DFT results

| formula | space group | case | lab value | method | remark | theoretical electronic band gap [eV] |
|---|---|---|---|---|---|---|
| ordered In₀.₅Al₀.₅Sb | #122 | (001) in-plane biaxial strain of +3%, no out-of-plane cell relaxation | - | HSE06 hybrid DFT | - | 0.7 |
| Li₅PS₄Cl₂ | #38 | -0.5% isotropic strain within the (001) plane | - | r2SCAN meta-GGA | - | 3.1 |
| HfTi3O8 | C2/m | +1.2% biaxial strain in the (001) plane | - | DFT (PBEsol) | - | 1.8 |
| Zr2As3PS12 | Pm | +2.25% shear strain between [001] and [010] | - | DFT-LDA | - | 0.8 |
| SnZnSb₂ | #122 | pressure: 2 GPa | SnZnSb2 (I-42d) at ambient pressure: band gap 0.4 eV | r2SCAN meta-GGA | - | 0.4 |
| SnTi₂Pb₃O₉ | #6 | (001) in-plane biaxial strain of +2.25%, no out-of-plane cell relaxation | - | r²SCAN0 | - | 4.5 |
| ordered In₀.₇₅Al₀.₂₅N | #160 | -0.8% isotropic strain within the (0001) plane | - | DFT (PBE) | doubtful: the gap is so narrow that the bands may be crossed or inverted | 0.0 |
| PbHfSe₂Te₂ | - | 2D sheet, in the unit cell of HfSnSe₂Te₂ | - | HSEsol | - | 0.0 |
| Al₂ScInO₆ | #8 | - | - | LAK | - | 3.6 |
| NaTiSi2O6 | C2/c | - | - | DFT (PBEsol) | doubtful: the gap is so narrow that the bands may be crossed or inverted | 0.1 |
| ordered Ta₀.₅Nb₀.₅N | #187 | -1% isotropic strain within the (0001) plane | - | revPBE | - | 0.0 |
| rock salt CaTe | #225 | - | optical gap 4.1 eV | PBEsol0 | - | 3.1 |
| ordered Hf₀.₂₅Zr₀.₇₅O₂ | #38 | under uniaxial strain of +2.25% in the [010] direction, other dimensions fixed | - | HSE06@PBE | - | 6.0 |
| GaAlAs2 | P-4m2 | - | - | GW (G0W0 from PBE) | - | 1.8 |
| ZnZrP | #189 | - | - | PW91 | - | 0.0 |
| α-Cr₂O₃ | - | - | band gap 3.5 eV (eskolaite) | r²SCAN0 | - | 5.9 |
| ReMoW₂S₈ | #156 | -2.4% isotropic strain within the (0001) plane | - | GFN1-xTB (tight binding) | doubtful: it relaxed to a cell whose proportions differ from the given one's by over 8% | 0.0 |
| AlBN2 | Amm2 | at 6 GPa | - | r²SCAN+rVV10 | - | 3.2 |
| CsICl₂ | #166 | - | - | GW (G0W0 from LDA) | - | 4.0 |
| ordered Cd₀.₅Zn₀.₅C₂N₂S₂ | #82 | under uniaxial strain of +2.4% in the [001] direction, other dimensions fixed | - | DFT (PBE) | - | 3.8 |
| Sb4Se5S | - | sheet, +1.6% uniaxial strain in its plane, at right angles to a shortest lattice vector | - | PBE0@PBE | - | 2.1 |
| ordered WTiS₃.₅Se₀.₅ | #6 | - | - | GFN1-xTB (tight binding) | - | 0.0 |
| Al₅NbTi₂ | #25 | - | - | DFT-LDA | - | 0.0 |
| trigonal Se | P3221 | -1.5% uniaxial strain along [11-20] | unstrained Se (grey (trigonal), P3121): band gap 1.8 eV | HSE06@PBE | - | 0.9 |
| NiHf₆Sb₂ | #189 | -0.5% isotropic strain within the (0001) plane | - | DFT (PBE) | - | 0.0 |
| GeFe2O4 | Fd-3m | - | optical gap 2.3 eV (spinel, single crystal, approximate, optical absorption edge) | DFT (PBEsol) | - | 0.0 |
| InGa3Se2S2 | P3m1 | -2.25% biaxial strain in the (0001) plane, other dimensions held | - | GW (G0W0 from PBE) | - | 2.1 |
| M-type TaLuO₄ | - | - | - | DFT (PBE) | - | 4.0 |
| K3NaCr2O8 | P-3m1 | -3% uniaxial strain along [0001], other dimensions held | - | HSE06 hybrid DFT | - | 4.3 |
| InPS4 | I-4 | - | band gap 3.44 eV | GW (G0W0 from PBE) | - | 3.6 |
| GeBiSbTe4 | R3m | +1.6% biaxial strain in the (0001) plane | unstrained GeBiSbTe4 (trigonal, R-3m): band gap 0.2 eV | rVV10 | - | 0.0 |
| NbMn₃Na₂O₈ | #166 | - | - | DFT (PBEsol) | not the ground state | 0.0 |